At the HSE06 level, chalcopyrite AgGaSe<sub>2</sub> (at 1.5 GPa) shows a wavenumber of the lowest-lying optical phonon at the Brillouin zone centre (negative if imaginary) of 26.22 cm^-1.
According to r2SCAN, AgAu<sub>5</sub>Sn<sub>2</sub> [I4/mmm] has a wavenumber of the lowest-lying optical phonon at the Brillouin zone centre (negative if imaginary) of 22.01 cm^-1.
According to PBEsol, Zr<sub>4</sub>ZnSn [I422] has a wavenumber of the lowest-lying optical phonon at the Brillouin zone centre (negative if imaginary) of 73.02 cm^-1, a ρ<sub>ph</sub>(300 K) in the ab plane of 88.37 micro-ohm cm, a phonon-limited electrical resistivity ρ<sub>c</sub> at room temperature of 36.30 micro-ohm cm, an electron-phonon coupling strength λ of 0.490 and an average distance an electron travels between collisions at room temperature of 2.834 nm.
At the r2SCAN level, Hf<sub>3</sub>TaC [Pm-3m] shows a wavenumber of the lowest-lying optical phonon at the Brillouin zone centre (negative if imaginary) of 99.68 cm^-1.
At the r2SCAN level, Cu<sub>2</sub>HgPbS<sub>4</sub> [I-42m] (at 1 GPa) shows a wavenumber of the lowest-lying optical phonon at the Brillouin zone centre (negative if imaginary) of 43.98 cm^-1.
At the PBEsol level, CdHgSeTe [I2<sub>1</sub>2<sub>1</sub>2<sub>1</sub>] shows a wavenumber of the lowest-lying optical phonon at the Brillouin zone centre (negative if imaginary) of 21.73 cm^-1, a Tr(κ<sub>L</sub>)/3 at room temperature of 0.865 W/mK and a direction-averaged lattice contribution to the thermal conductivity at room temperature with every element isotopically pure of 0.867 W/mK.
At the r2SCAN level, InGa<sub>6</sub>P<sub>7</sub> [R3m] (ε<sub>biax</sub> = -1% in the (0001) plane) shows a wavenumber of the lowest-lying optical phonon at the Brillouin zone centre (negative if imaginary) of 41.78 cm^-1.
According to SG4, alpha-quartz GeO<sub>2</sub> (ε<sub>biax</sub> = -3% in the (0001) plane) has a wavenumber of the lowest-lying optical phonon at the Brillouin zone centre (negative if imaginary) of 126.4 cm^-1, a direction-averaged optical dielectric constant of 3.214, a zero-frequency electronic refractive index (directional average) of 1.793 and a n<sub>e</sub> − n<sub>o</sub> of 0.049. Experimentally, unstrained GeO2 (P42/mnm) has an electronic permittivity of 4.4 (along c). Experimentally, unstrained GeO2 (crystalline, 4-coordinated Ge, P3121) has a refractive index of 1.708 (at 589 nm, mean over crystal directions if anisotropic). Experimentally, unstrained GeO2 (hexagonal, P3121) has a size of the birefringence of 0.04.
According to LDA, Ruddlesden-Popper Ba<sub>2</sub>SnO<sub>4</sub> has a wavenumber of the lowest-lying optical phonon at the Brillouin zone centre (negative if imaginary) of 94.94 cm^-1.
At the PBEsol level, KMnS2 [I-4m2] (remark: not the ground state) shows a wavenumber of the lowest-lying optical phonon at the Brillouin zone centre (negative if imaginary) of 107.3 cm^-1.
According to PBEsol, GaAl<sub>6</sub>P<sub>3</sub>As<sub>4</sub> [C2/m] has a wavenumber of the lowest-lying optical phonon at the Brillouin zone centre (negative if imaginary) of 65.78 cm^-1.
At the PBEsol+D4+SOC level, Ra<sub>2</sub>SeF<sub>2</sub> [I4/mmm] shows a wavenumber of the lowest-lying optical phonon at the Brillouin zone centre (negative if imaginary) of 57.56 cm^-1.